DFT results

Task: estimate the HSEsol result for ZrAs (R3m, rhombohedral).
Answer: density of states within about 0.2 eV of the Fermi energy 0.163 states/eV per atom and average Fermi velocity 3.254 10⁵ m/s

Task: estimate the r2SCAN meta-GGA result for La₂PtNiB₂N₂ (P-4m2, tetragonal).
Answer: density of states within about 0.2 eV of the Fermi energy 0.366 states/eV per atom

Q: What does r2SCAN meta-GGA give for Pb₂ZrNbO₆ (R3m, rhombohedral)?
A: The density of states within about 0.2 eV of the Fermi energy is 0.401 states/eV per atom.

Task: estimate the r2SCAN meta-GGA result for Cu3Ni3Sn2 (Fmmm) (-1.5% biaxial strain in the (100) plane).
Answer: density of states within about 0.2 eV of the Fermi energy 0.515 states/eV per atom, strain energy per atom 3.348 meV/atom and average of the two in-plane principal stresses (tension taken as positive) -2.710 GPa

Q: What does HSE06 hybrid DFT give for La₂Ni₄ZnGe₃ (P-4m2, tetragonal)?
A: The density of states within about 0.2 eV of the Fermi energy is 0.459 states/eV per atom.

Q: What does PBEsol+SOC give for Lu₂AsTe (R3m, rhombohedral)?
A: The density of states within about 0.2 eV of the Fermi energy is 0.461 states/eV per atom and the average Fermi velocity is 4.207 10⁵ m/s.

Task: estimate the DFT-LDA result for C11b Ti₂Pd (under uniaxial strain of -2.25% in the [100] direction, other dimensions fixed).
Answer: density of states within about 0.2 eV of the Fermi energy 0.629 states/eV per atom, average Fermi velocity 4.080 10⁵ m/s, strain energy per atom 6.602 meV/atom and uniaxial tensile stress (negative in compression) -6.119 GPa

Q: What does r2SCAN meta-GGA give for BaIr2BAs (I4mm)?
A: The density of states within about 0.2 eV of the Fermi energy is 0.273 states/eV per atom, the direction-averaged ωp is 2.586 eV, the ωp (basal plane) is 2.529 eV, the unscreened plasma frequency along c is 2.696 eV, the (ρλ)_avg over directions is 32.92 10⁻¹⁶ Ω m² and the in-plane ρλ product is 34.76 10⁻¹⁶ Ω m².

Q: What does r2SCAN meta-GGA give for CrRu₃ (Pm-3m, cubic)?
A: The density of states within about 0.2 eV of the Fermi energy is 0.991 states/eV per atom and the average Fermi velocity is 4.713 10⁵ m/s.

Task: estimate the r2SCAN+rVV10 result for Hf₃BN₂ (Immm, orthorhombic) ((001) biaxial strain, ε = -1.5%).
Answer: density of states within about 0.2 eV of the Fermi energy 0.213 states/eV per atom, strain energy per atom 9.701 meV/atom and average of the two in-plane principal stresses (tension taken as positive) -8.677 GPa

Task: estimate the rev-vdW-DF2 result for Hf₂NbAl (P4/mmm, tetragonal).
Answer: density of states within about 0.2 eV of the Fermi energy 1.200 states/eV per atom and average Fermi velocity 2.718 10⁵ m/s

Q: What does HSE06 hybrid DFT give for perovskite Ti₃AlC (+2.4% biaxial strain parallel to (001), zero out-of-plane strain)?
A: The density of states within about 0.2 eV of the Fermi energy is 0.473 states/eV per atom, the strain energy per atom is 21.02 meV/atom and the average of the two in-plane principal stresses (tension taken as positive) is 9.166 GPa.

Q: What does HSE06 hybrid DFT give for Ni₂C (P-62m, hexagonal)?
A: The density of states within about 0.2 eV of the Fermi energy is 0.249 states/eV per atom.

Task: estimate the r2SCAN+SOC result for InSc₂Hf (P4/mmm, tetragonal).
Answer: density of states within about 0.2 eV of the Fermi energy 0.898 states/eV per atom and average Fermi velocity 3.389 10⁵ m/s

Q: What does HSE06 hybrid DFT give for Zn₂In₃ (P-3m1, trigonal)?
A: The density of states within about 0.2 eV of the Fermi energy is 0.385 states/eV per atom.

Task: estimate the HSE06 hybrid DFT result for Mg₂YAg₃ (P4/mmm, tetragonal).
Answer: density of states within about 0.2 eV of the Fermi energy 0.399 states/eV per atom

Q: What does MGGAC give for YScZnIn (F-43m, cubic)?
A: The density of states within about 0.2 eV of the Fermi energy is 0.625 states/eV per atom and the average Fermi velocity is 3.597 10⁵ m/s.

Q: What does DFT (PBEsol) give for HfTaIr2 (Pm)?
A: The density of states within about 0.2 eV of the Fermi energy is 0.596 states/eV per atom, the average Fermi velocity is 3.950 10⁵ m/s, the G_VRH is 52.38 GPa, the Young's modulus E in the Hill approximation is 145.8 GPa, the direction-averaged ωp is 4.286 eV and the (ρλ)_avg over directions is 13.14 10⁻¹⁶ Ω m².

Task: estimate the r2SCAN meta-GGA result for NbNi3 (Pm-3n).
Answer: density of states within about 0.2 eV of the Fermi energy 0.905 states/eV per atom

Q: What does DFT-LDA give for Cu2Sb-type MnAlGe (+2% biaxial strain parallel to (110), zero out-of-plane strain)?
A: The density of states within about 0.2 eV of the Fermi energy is 0.512 states/eV per atom, the electron spin polarization in an energy window around EF is -3.76 %, the largest on-site spin moment is 2.243 Bohr magnetons, the strain energy per atom is 10.12 meV/atom and the average of the two in-plane principal stresses (tension taken as positive) is 5.918 GPa.
Experimentally, unstrained MnAlGe (P4/nmm) has an ordered moment of 1.4 μB (powder, for Mn, neutron diffraction).

Task: estimate the WC result for MoVFeAl (P4mm, tetragonal) (lattice fixed to that of MoMnFeAl).
Answer: density of states within about 0.2 eV of the Fermi energy 1.010 states/eV per atom, average Fermi velocity 1.750 10⁵ m/s, electron spin polarization in an energy window around EF -29.50 % and largest on-site spin moment 0.881 Bohr magnetons

Task: estimate the r2SCAN meta-GGA result for Nb₂Pt (I4/mcm, tetragonal) ((001) biaxial strain, ε = -1.6%).
Answer: density of states within about 0.2 eV of the Fermi energy 0.884 states/eV per atom, strain energy per atom 12.93 meV/atom and average of the two in-plane principal stresses (tension taken as positive) -7.330 GPa

Q: What does DFT-LDA give for La₂Ag₃Cu (Cm, monoclinic)?
A: The density of states within about 0.2 eV of the Fermi energy is 0.735 states/eV per atom.

Task: estimate the DFT-LDA result for InGa2AsSb2 (P3m1).
Answer: density of states within about 0.2 eV of the Fermi energy 0.085 states/eV per atom

Q: What does r2SCAN meta-GGA give for V₃Nb₃Pt₂ (Pmm2, orthorhombic)?
A: The density of states within about 0.2 eV of the Fermi energy is 1.369 states/eV per atom.

Q: What does HSE03 give for MoNiAl₂ (Fm-3m, cubic) ((001) biaxial strain, ε = +2%)?
A: The density of states within about 0.2 eV of the Fermi energy is 0.721 states/eV per atom, the average Fermi velocity is 4.631 10⁵ m/s and the average of the two in-plane principal stresses (tension taken as positive) is 5.158 GPa.

Task: estimate the DFT (PBEsol) result for ordered Cd₀.₇₅Hg₀.₂₅Pt (I4/mmm, tetragonal).
Answer: density of states within about 0.2 eV of the Fermi energy 0.261 states/eV per atom, G_VRH 52.30 GPa, Young's modulus E in the Hill approximation 142.4 GPa, elastic modulus C11 218.8 GPa, elastic modulus C12 137.3 GPa and elastic modulus C13 153.9 GPa

Q: What does DFT-LDA give for SbGa₃P₃As (R3m, rhombohedral)?
A: The density of states within about 0.2 eV of the Fermi energy is 0.338 states/eV per atom.

Q: What does DFT (PBEsol) give for Mg3ZrIr4 (Im-3m)?
A: The density of states within about 0.2 eV of the Fermi energy is 0.303 states/eV per atom.

Q: What does DFT (PBEsol) give for IrRu (Pm-3m, cubic)?
A: The density of states within about 0.2 eV of the Fermi energy is 1.906 states/eV per atom, the average Fermi velocity is 3.232 10⁵ m/s, the electron spin polarization in an energy window around EF is 10.46 % and the largest on-site spin moment is 0.418 Bohr magnetons.

Q: What does r2SCAN meta-GGA give for Ta₂RuRh (Fm-3m, cubic)?
A: The density of states within about 0.2 eV of the Fermi energy is 1.373 states/eV per atom, the average Fermi velocity is 3.375 10⁵ m/s, the direction-averaged ωp is 5.848 eV and the (ρλ)_avg over directions is 5.990 10⁻¹⁶ Ω m².

Q: What does DFT-LDA give for Zn₂Cu (P4/nmm, tetragonal)?
A: The density of states within about 0.2 eV of the Fermi energy is 0.211 states/eV per atom.